Simulation summary

[MS0] KNaCdSnS4 (space group I-4): volume = 27 Å³ per atom
[PET-OMAD-S (machine-learned potential)] Cu4TiS4 (space group I-42m): volume = 17 Å³ per atom
[PBEsol] Rb2MgCl2Br2 (space group I4/mmm): volume = 30 Å³ per atom
[PBEsol] PNO (space group Cc): volume = 13 Å³ per atom
[r2SCAN+SOC] SrPd2In (space group P63/mmc), +1% uniaxial strain along [11-20]: volume = 24 Å³ per atom
[PBEsol] Ir7Ru (space group P-6m2): volume = 14 Å³ per atom
[PET-OMat-S (machine-learned potential)] CdZn3Se3Te (space group R3m): volume = 27 Å³ per atom
[PBEsol] Ti6ZnAs2 (space group P-62m): volume = 16 Å³ per atom
[SCAN+rVV10] Ir4As4Se3S (space group R3): volume = 17 Å³ per atom
[PBEsol] Zr2CTe (space group P63/mmc): volume = 18 Å³ per atom
[PBEsol] Ga2AlN2As (space group Imm2): volume = 14 Å³ per atom
[PBEsol] NiAgCu3 (space group Imm2), -3% biaxial strain in the (001) plane: volume = 12 Å³ per atom
[PBEsol] ScKTe2 (space group P-421m): volume = 32 Å³ per atom
[r²SCAN] B2Al4N3As3 (space group P3m1): volume = 14 Å³ per atom
[PBEsol] In3Al3P5As (space group Cm): volume = 23 Å³ per atom
[PET-OMat-S (machine-learned potential)] full-Heusler MnCo2Ge, at 2.5 GPa: volume = 12 Å³ per atom
[PBEsol] tetragonal HfO2: volume = 11 Å³ per atom [experiment: HfO2 (P21/c): volume 11.53 Å³/atom (diffraction)]
[PET-MAD-S 1.6 (machine-learned potential)] Ba3PtAu2As3 (space group R32): volume = 27 Å³ per atom
[r2SCAN+rVV10] Ca2MnO2Cl2 (space group I4/mmm): volume = 17 Å³ per atom
[PBEsol] YZr2Pt2Rh (space group I4mm): volume = 19 Å³ per atom
[HSE06] Pd2CuSn4 (space group R-3m): volume = 21 Å³ per atom
[HSEsol] Y2Pt6B (space group Fm-3m): volume = 16 Å³ per atom
[r²SCAN] Fe4CoNiB4 (space group C2/m): volume = 9 Å³ per atom
[HISS] CaZnVO4 (space group Imma): volume = 12 Å³ per atom